DFT results

V7W in R-3m
functional: r2SCAN+DMFT at 600 K with a fixed double counting, paramagnetic
DMFT-calculated electronic gap of the paramagnet: 0.0 eV
m*/m_band (DMFT): 1.24
Sommerfeld coefficient γ per formula unit from DMFT: 35.5 mJ/(mol K²)
highest DMFT-calculated instantaneous local moment along the quantization axis: 1.86 μ_B
largest dynamically screened local magnetic moment along a single axis in the paramagnetic phase (DMFT): 0.26 μ_B

arsenopyrite-type RuSbS
functional: HSE06
theoretical VBM–CBM gap: 1.55 eV

TiCrAs in P-62m
functional: the RPA on formation and cohesion (on r2SCAN's orbitals)
remark: from hcp Ti and grey As
ΔEf^RPA: -0.576 eV/atom

Sc4Zr3O12 in P-1
functional: HSE06
theoretical VBM–CBM gap: 5.82 eV

Cu3(SeO3)2F2 in C2/m
functional: r2SCAN+U+rVV10
cell volume per atom: 13.1 A^3/atom

stannite-type copper cadmium tin selenide
functional: r²SCAN
net magnetic moment μ: 0.00 μB/atom

ScFeGe in P-62m
functional: r²SCAN
formation energy from the elements: -0.57 eV/atom

TiNi in I4/mmm
functional: r²SCAN
volumetric mass density: 6.60 g cm⁻³
decomposition energy (negative if stable): 47 meV per atom
cohesive energy (E_coh): 5.02 eV/atom
total density of states (TDOS) at EF: 1.02 per eV per atom
observed: TiNi (phase not stated): density 6.45 g/cm³ (55-Nitinol, near-equiatomic)

SnV6O12 in I4/m
functional: r2SCAN+U
cell volume per atom: 11.3 A^3/atom

Y2ZnSi3 in Fddd, (130) surface plane
functional: r²SCAN
specific surface energy: 1.09 J/m^2

T2-MgAl2C2 in P-3m1
functional: r2SCAN+rVV10
cell volume per atom: 11.3 A^3/atom
observed: volume 11.49 Å³/atom (298 K, diffraction)

Nb3S4 in P6_3/m, (10-10) surface plane
functional: r²SCAN
specific surface energy: 0.80 J/m^2